DFT results

Pt₃Zn₃Al₂ in Pm, Pb replacing Al (12-fold site), 1 out of 8 by r2SCAN -> ΔE_sub 2.89 eV
Ta₂WS₆ in Cm, isolated sheet, 1L nanosheet by PBE+D3(BJ) -> DOS near EF (about ±0.2 eV) 0.540 states/eV per atom
(110)-oriented TiCo surface in Pm3̄m, 16.6 Å slab by PBEsol -> spin polarization near the Fermi level 9.45 %
(001)-oriented ordered Sn₀.₅Ge₀.₅ surface in Pmma, 18.5 Å layer with hydrogen surface passivation by LDA (remark: doubtful) -> DOS near EF (about ±0.2 eV) 0.040 states/eV per atom
Ge₂SiC₃ in Cm, In replacing Ge (3-fold site), 1 out of 12 by r2SCAN -> calculated energy gap between occupied and unoccupied states 0.000 eV
Si₅C₃Ge₂ in Cm, neutral antisite Si on the C sublattice (site 1 of 3), vs. pure elements, 30 atoms/cell by PBE -> energy of formation 1.45 eV
Mg5CdO6 in C2/m, neutral Cd-on-Mg antisite (site 2 of 3), 36-atom cell, from the pure elements by LAK (remark: doubtful: it includes the strain energy of another functional's geometry) -> energy of formation 3.74 eV
rock-salt VC in Fm-3m, Sc substituting for V, 1 in 16 by optB88-vdW -> DOS near EF (about ±0.4 eV) 0.565 states/eV per atom
cubic barium metastannate in Pm3̄m, Sr replacing Ba, 1 out of 7 by vdW-DF-C09 -> calculated largest spacing between adjacent energy levels near the Fermi level 0.605 eV, calculated energy gap between occupied and unoccupied states 0.605 eV; vs observed: undoped BaSnO3 (cubic perovskite, Pm-3m): band gap = 3.17 eV (single crystal, 5 K, optical absorption)
GeSSe in P3m1, sheet, 4 layers by PBEsol+D3(BJ) -> cleavage energy 0.59 J/m^2
rock-salt HfN in Fm-3m, neutral C interstitial, 32-atom cell by PBEsol -> DOS near EF (about ±0.4 eV) 0.271 states/eV per atom
CdCl2 in R-3m, sheet, 2 layers by PBE+D3(BJ) -> cleavage energy 0.20 J/m^2
(010)-oriented NaLaNi₂O₄ surface in Amm2, 9.1 Å slab by PBE -> E_surf 0.77 J/m^2
Hf3SnS6Se2, sheet by rev-vdW-DF2 -> electron affinity 6.31 eV
SnGe4SeTe4 in Cm, As substituting for Te (site 4 of 4), 1 in 12 by rVV10 -> calculated largest spacing between adjacent energy levels near the Fermi level 0.564 eV, calculated energy gap between occupied and unoccupied states 0.000 eV
(100)-oriented SnSi₄C₃Ge₂ surface in I4̄m2, 6.9 Å slab by PBEsol -> DOS near EF (about ±0.2 eV) 0.224 states/eV per atom
Ca₂Cd₂AlAs in P6̄, Pb replacing As (next to 3 Ca and 6 Cd), 1 out of 6 by PBEsol -> DOS near EF (about ±0.4 eV) 0.274 states/eV per atom
(110)-oriented cubic zinc(II) sulfide surface, 7.6 Å slab by PBE -> electron affinity 3.50 eV; vs observed: electron affinity = 3.8 eV ((110) face, photoemission ionisation energy minus band gap)
cobalt disilicide in P4/mmm by PBEsol -> DOS near EF (about ±0.2 eV) 0.586 states/eV per atom, average Fermi velocity 2.979 10⁵ m/s, maximum atom-resolved spin moment 0.084 Bohr magnetons, spin polarization near the Fermi level -21.68 %
(110)-oriented ordered PtCd₀.₅Zn₀.₅ surface in P4/mmm, 6.1 Å slab by r2SCAN -> average nearest-neighbor distance ⟨dNN⟩ 2.654 Å, film thickness t from the outermost nuclear positions 4.534 Å, smallest interatomic separation 2.519 Å
(112̄0)-oriented InAl₂Sb₃ surface in P3m1, 4.4 Å slab by r2SCAN -> electron affinity 3.62 eV
C15 lanthanum dialuminide by PBEsol -> a 8.066 Å, volumetric mass density 4.882 g cm⁻³, average nearest-neighbor distance ⟨dNN⟩ 3.016 Å, mean Al–neighbor distance (6 nearest neighbors) 2.852 Å; vs observed: a = 8.18 Å (C15 (Cu2Mg type), diffraction), density = 4.74 g/cm³ (X-ray density)
AuCdSn₈ in C222 by PBEsol (remark: doubtful) -> DOS near EF (about ±0.2 eV) 0.348 states/eV per atom
aluminum trichloride in C2/m by PBE+D3(BJ) -> a 5.935 Å, b lattice parameter 10.27 Å, lattice constant c 6.177 Å, volumetric mass density 2.475 g cm⁻³, average nearest-neighbor distance ⟨dNN⟩ 2.329 Å, angle between the a and c axes of the conventional cell 108.2 °; vs observed: a = 5.914, b = 10.234, c = 6.148 Å (diffraction structure refinement, on the paper's own axes), density = 2.48 g/cm³ (298 K)
ordered Ge₀.₂₅Si₀.₇₅ in Pmm2, neutral antisite Si on the Ge sublattice, biaxial ε∥ = +1% in (100) ({110} in cubic indices), 32 atoms/cell, Si-rich chemical potentials by rev-vdW-DF2 (remark: doubtful: it includes the strain energy of another functional's geometry) -> energy of formation 0.00 eV
KRbSn₂O₃ in R3̄m, Sb replacing Sn, 1 out of 8 by PBEsol -> calculated largest spacing between adjacent energy levels near the Fermi level 0.823 eV, calculated energy gap between occupied and unoccupied states 0.000 eV
(112̄0)-oriented CdMnSe₂ surface in R3m, 8.6 Å slab by PBEsol -> net magnetic moment μ 1.25 μB per atom
perovskite BaZrS3 in Pnma, (100) surface, 3.5 Å film by PBEsol -> E_surf 0.91 J/m^2
spinel tritin tetranitride, neutral N-site vacancy, Sn-rich environment, 28 atoms per supercell by PBEsol -> energy of formation 1.53 eV
LiAg in P63/mmc, (10-10) surface, 12.7 Å film by PBE -> workfunction 3.37 eV
IrPtGeSi in Pm, Zn replacing Pt (10-fold site), 25% Zn-doped, at a (001) biaxial strain of -1.5% (ordered structure's axes) by vdW-DF-C09 -> DOS near EF (about ±0.4 eV) 0.285 states/eV per atom
(110)-oriented pyrite-type zinc diselenide surface, 8.8 Å slab by PBE0@PBE -> electron affinity 3.60 eV